Simulation summary

| Formula | Space group | Method | Remark | Result | observed |
|---|---|---|---|---|---|
| TaNbMoP3 | P3m1 | revPBE | doubtful: it includes the strain energy of another functional's geometry | formation energy -0.83 eV per atom | - |
| alpha-Ta | - | WC | - | volume 17.7 Å³ per atom | volume = 18.01 Å³/atom (diffraction) |